Computed values

As measured, unstrained MnPd2 (orthorhombic, Pnma) has an ordered moment of 4 μB (powder, for Mn, sample with 32 at% Mn, neutron diffraction). When orthorhombic MnPd2 [#62] (+1.5% uniaxial strain along [001], other dimensions held) is calculated with PBE, the electronic DOS in a window of about ±0.4 eV centered on the Fermi energy is 0.478 states/eV per atom and the largest on-site spin moment is 3.811 Bohr magnetons.

In experiments on unstrained SrTiO3 (perovskite, I4/mcm), the band gap is 3.22 eV (single crystal, 8 K, photoluminescence). We ran LDA on tetragonal SrTiO3 [#140] (on the lattice of SrHfO3) and found that its calculated band gap is 1.5 eV.